DFT results

Stillinger-Weber (force field) gives ordered ZnSe0.25S0.75 (P-43m) (pressure: 10 GPa) a volume of 18.9 Å³/atom.

When SnSb2Te4 (R-3m) is measured, the volume is 31.94 Å³/atom (diffraction). DFT (PBEsol) predicts that SnSb2Te4 (I-4m2) has a volume of 32.6 Å³/atom.

PET-MAD-S 1.6 (machine-learned potential) predicts that Re2Cr (P-3m1) (+1.2% (10-10) biaxial strain) has a volume of 14.0 Å³/atom.

DFT (PBEsol) predicts that AuAgBr2 (R3m) has a volume of 28.8 Å³/atom.

DFT (r2SCAN) gives In6PAs4Sb (Pm) (-1% (001) biaxial strain) a volume of 28.7 Å³/atom.

As measured, unstrained WO3 (P21/c) has a volume of 13.22 Å³/atom (diffraction). DFT (r2SCAN) predicts that WO3 (Pm-3m) (-0.5% biaxial strain in the (001) plane) has a volume of 13.7 Å³/atom.

Experiment gives HfGeO4 (I41/a) a volume of 10.34 Å³/atom (diffraction). SevenNet-l3i5 (machine-learned potential) gives hafnium germanate (P-4m2) a volume of 10.8 Å³/atom.

DFT (PBEsol) predicts that Mg2Zn5O7 (R3m) (+0.5% (10-10) biaxial strain) has a volume of 11.9 Å³/atom.

PET-MAD-S 1.6 (machine-learned potential) gives In2GaNAs2 (P3m1) a volume of 22.1 Å³/atom.

EAM (force field) predicts that Mo2Pd3 (Cmcm) has a volume of 16.1 Å³/atom.

DFT (r2SCAN) predicts that Cd2Cl3Br (P-6m2) has a volume of 30.7 Å³/atom.

Measurements on unstrained GaS (P63/mmc) find a volume of 21.57 Å³/atom (diffraction). MACE-MPA-0+D3(BJ) (machine-learned potential) predicts that hexagonal gallium(II) sulfide (+2% (0001) biaxial strain) has a volume of 23.0 Å³/atom.